crystal, symmetry, case, theory, remark, result, observed
Ag₂HgSnSe₄, "I4̄2m, #121", -, hybrid DFT (HSE06), -, computed minimum direct band gap 0.410 eV; hole effective mass (harmonic mean over directions) 0.144 m₀, -
ordered Mg₀.₂Zn₀.₈Se, "I4̄m2, #119", ε_biax = -1.5% in the (001) plane, DFT (r2SCAN), -, computed minimum direct band gap 2.088 eV, -
CdSn₂I₆, "C2/m, #12", +0.5% axial strain in the [100] direction, r2SCAN+SOC, -, computed minimum direct band gap 2.072 eV, -
Zn6S2Te3Se, Cm, -, B3LYP, -, computed minimum direct band gap 1.725 eV, -
BiInO3, Pna21, -, WC, -, computed minimum direct band gap 3.059 eV, -
NaTlS₅, "Cm, #8", -, DFT (PBEsol), -, computed minimum direct band gap 1.431 eV, -
Cd₄PbS₃Te₂, "R3m, #160", same cell size and shape as Cd₄HgS₃Te₂, hybrid DFT (HSE06), -, computed minimum direct band gap 1.165 eV, -
ZnHfN₂, "I4̄2d, #122", -, LAK, -, computed minimum direct band gap 3.352 eV, -
ordered GaSe₀.₇₅S₁.₂₅, "P1, #1", -, DD-RSH-CAM, -, computed minimum direct band gap 2.241 eV, -
ScBrI₂, "P2₁/m, #11", -, hybrid DFT (HSE06), -, computed minimum direct band gap 2.693 eV, -
zinc-blende cadmium(II) selenide, "F4̄3m, #216", +1% axial strain in the [110] direction, hybrid DFT (HSE06), -, computed minimum direct band gap 1.474 eV, "unstrained CdSe (zincblende, F-43m): band gap 1.7 eV (300 K)"
ordered Ge₀.₂₅Si₀.₇₅, "R3m, #160", "(0001) plane strained biaxially by +1.6%, remaining dimensions unchanged", GLLB-SC, -, computed minimum direct band gap 1.367 eV, -
wurtz-stannite CZSiS, -, at a pressure of 2.5 GPa, LDA+U, -, computed minimum direct band gap 1.789 eV, "Cu2ZnSiS4 (wurtz-stannite, Pmn21) at ambient pressure: smallest direct gap 3.48 eV (single crystal, E parallel to c, extrapolated to 0 K, piezoreflectance)"
YGa₂AlN₄, "Pm, #6", -, rMS-RPBEl, -, computed minimum direct band gap 1.877 eV, -
InGa₂P₂As, "Cm, #8", same cell size and shape as InGa₂P₂Sb, hybrid DFT (HSE06), -, computed minimum direct band gap 1.126 eV, -
strontium monoaluminate, "Pnma, #62", at a pressure of 5 GPa, DD-r2SCANH, -, computed minimum direct band gap 7.838 eV, SrAl2O4 (P21) at ambient pressure: optical gap 6.5 eV (onset of fundamental absorption in VUV spectra)
Sr3Sc2O5Se, P4/mmm, -, r2SCAN+D3(BJ)-ATM, -, computed minimum direct band gap 3.753 eV, -
disodium disulfide, "P6̄m2, #187", -, DFT (LDA), -, computed minimum direct band gap 1.212 eV, -
Na₂LiAs, "P6₃/mmc, #194", -, hybrid DFT (HSE06), -, computed minimum direct band gap 1.116 eV, -
zinc-blende GaN, F-43m, +1.2% shear strain between [110] and [001], DFT (r2SCAN), -, computed minimum direct band gap 2.080 eV, "unstrained GaN (zincblende, F-43m): band gap 3.27 eV (direct)"
AlIn₃NP₃, "Cm, #8", +2.4% [100]/[010] shear strain, r2SCAN+SOC, doubtful: the gap is so narrow that the bands may be crossed or inverted, computed minimum direct band gap 0.100 eV, -
Al₃As₂Sb, "P3m1, #156", ε_biax = -1% in the (0001) plane, MS2, -, computed minimum direct band gap 1.343 eV, -
SrSi2-type barium silicide, -, +1.5% axial strain in the [001] direction, hybrid DFT (HSE06), -, computed minimum direct band gap 0.362 eV; strain energy Es 1.274 meV per atom; σ_uniaxial (tensile > 0) 1.069 GPa, "BaSi2 (Pnma): smallest direct gap 1.39 eV (film, 500 nm, 295 K, direct absorption edge from photocurrent spectrum)"
stannite Cu₂HgSiTe₄, "I4̄2m, #121", -, hybrid DFT (HSE06), -, computed minimum direct band gap 0.873 eV, -